Calculated properties

barium copper indium phosphide (BaCuInP2) (I-4m2, No. 119) by r2SCAN+rVV10 -> formation energy -0.66 eV/atom
aluminum vanadium oxide (AlVO4) (P6422, No. 181), no spin by r2SCAN meta-GGA -> formation energy -2.84 eV/atom
K4Te2(CO3) (P-6m2, No. 187) by r2SCAN meta-GGA -> net magnetic moment 0.00 μB/atom
PbHfO3 (Pnma) by r2SCAN meta-GGA -> density 9.61 g/cm³, energy above competing phases 112 meV/atom, cohesive energy 6.21 eV/atom
Rh4SbTe7 (R3) by optB86b-vdW -> volume 22.7 Å³/atom
molybdenum manganese phosphide (MoMnP) (P21/m, No. 11) by r2SCAN meta-GGA -> density 7.46 g/cm³, energy above competing phases 59 meV/atom, cohesive energy 4.54 eV/atom, states at Fermi level 0.47 per eV per atom
Li3Co3Cr2O8 (F222) by r2SCAN+U -> largest atomic moment 2.95 μB, magnetisation 0.00 T, lead of parallel spins over the best other order -21 meV per magnetic atom
cerium gallium aluminum silicide (Ce3GaAlSi4) (Amm2, No. 38) by r2SCAN meta-GGA -> formation energy -0.70 eV/atom
NbNi2Zn (Fm-3m) by r2SCAN meta-GGA -> shear modulus 51.2 GPa, Young's modulus 141 GPa
calcium lanthanum telluride (CaLa2Te4) (I-42d, No. 122) by HSE06 hybrid DFT -> calculated band gap 1.83 eV
SrHg2 intermetallic (P6/mmm, No. 191) by r2SCAN meta-GGA -> volume 28.6 Å³/atom; vs lab value: volume 27.13 Å³/atom (diffraction)
ZnFe2(AsO4)2(OH)2 (P21/c) by r2SCAN+U -> calculated least direct gap 2.96 eV
KTiF3 (C2/m) by a test of r2SCAN+U's magnetic order (no splitting calculated) -> mean altermagnetic splitting in HSE06 0.000 eV
Ni2Si7P7 (C2, No. 5) by DFT (PBE) -> density 3.06 g/cm³, cohesive energy 4.34 eV/atom, states at Fermi level 0.30 per eV per atom
LiAg3I4 (P-43m) by HSE06 under pressure (with r2SCAN+rVV10's cells and pressures) -> HSE06 gap's slope with the logarithm of the volume -0.69 eV, least direct HSE06 gap's slope with the logarithm of the volume -0.69 eV
ScRhAl intermetallic (Pnma, No. 62) by r2SCAN meta-GGA -> bulk modulus 129 GPa
Ba2FeH6 (Fm-3m) by r2SCAN meta-GGA -> net magnetic moment 0.00 μB/atom
europium magnesium fluoride (EuMgF4) (Cmcm, No. 63) by r2SCAN+U, with Eu²⁺ and U = 5 eV -> position of the lowest empty 4f level by r2SCAN+U 14.8 eV, position of the highest filled 4f level by r2SCAN+U 3.8 eV
HeK4ZnAs2 (R-3m, No. 166) by HSE06 hybrid DFT -> calculated least direct gap 1.79 eV
yttrium nickel silicide (YNi2Si2) (I4/mmm, No. 139) by r2SCAN meta-GGA -> formation energy -0.87 eV/atom
Cu5Al2B3S10 (C222, No. 21) by DFT (PBE) -> formation energy -0.52 eV/atom
sodium niobium oxide (NaNbO3) (Pnma, No. 62) by DFT (PBE) -> formation energy -2.50 eV/atom; vs lab value: NaNbO3 (rhombic, Pbcm): formation enthalpy -1325 kJ/mol (298 K)
Cs2NaAlBi2 (Ibam) by r2SCAN+rVV10 -> formation energy -0.53 eV/atom
titanium vanadium hydride (TiV2H6) (Immm, No. 71) by r2SCAN meta-GGA -> bulk modulus 124 GPa
larnite (Ca2SiO4) by r2SCAN meta-GGA -> net magnetic moment 0.00 μB/atom
lithium thallium lutetium chloride (LiTl2LuCl6) (Fm-3m, No. 225) by HSE06 hybrid DFT -> calculated least direct gap 5.38 eV
Fe3(PO4)2F2 (C2, No. 5) by r2SCAN+U -> formation energy -2.21 eV/atom
zinc beryllium selenide (ZnBe3Se4) (Pmn21, No. 31) by HSE06 hybrid DFT -> calculated least direct gap 3.99 eV
rubidium chromium chloride (Rb4Cr3Cl10) (C2, No. 5) by r2SCAN+U+rVV10 -> density 3.10 g/cm³, energy above competing phases 6 meV/atom
hafnium iridium boride (HfIr3B2) (P6/mmm, No. 191) by r2SCAN meta-GGA -> formation energy -0.59 eV/atom
Na2Mn5Ge2O10 (C2, No. 5) by r2SCAN+U -> volume 13.8 Å³/atom
SrGeRuO5 (C2/c, No. 15) by r2SCAN meta-GGA -> density 5.52 g/cm³, energy above competing phases 18 meV/atom, cohesive energy 5.28 eV/atom